{"compound": "α-PbO2-type titanium dioxide", "system": "+1.8% shear deformation between [001] and [100]", "method": "r2SCAN meta-GGA", "lowest optical phonon frequency at Γ (imaginary shown as negative) [cm⁻¹]": 147.0, "average electronic part of the relative permittivity": 6.695, "static refractive index n(0) averaged over directions": 2.587, "experimental value": "unstrained TiO2 (P42/mnm): electronic permittivity 6.34 (average over crystal directions); unstrained TiO2 (phase not stated): refractive index 2.7 (at 632 nm, 298 K)"}